Computed values

Task: estimate the PBEsol result for sphalerite (zinc(II) sulfide).
Answer: average volume per atom 19.2 Å³/atom
As measured, it has a volume of 19.09 Å³/atom (diffraction).